* YScB4 (P6/mmm): OFR2 average DOS within approximately ±0.2 eV of the Fermi level 0.306 states/eV per atom
* α-ZnP$_{2}$, strained +1.5% in shear between [001] and [100]: r²SCAN static ε$_{r}$ 9.9 [observed: unstrained ZnP2 (P21/c): static permittivity 10.1 (along b)]
* YZrNb$_{2}$Ge$_{2}$ (P4mm, tetragonal): LDA (VWN) average DOS within approximately ±0.2 eV of the Fermi level 0.770 states/eV per atom
* Sn$_{4}$S$_{5}$ (I4/m, tetragonal): MACE-MPA-0 (machine-learned potential) lowest zone-center optical phonon frequency (negative if imaginary) 59.78 cm-1
* Mg$_{2}$BN$_{2}$Br (C2/c, monoclinic), pressure: 2 GPa: LDA calculated minimum direct band gap 3.785 eV
* yavapaiite-type BaGeP$_{2}$O$_{8}$: SevenNet-0 (machine-learned potential) formation energy per atom -2.39 eV per atom
* InBN2 (P-4m2): LDA CBM effective mass 0.17 m0
* HfNiSi (I4/mmm, tetragonal): PBEsol formation energy per atom -0.87 eV per atom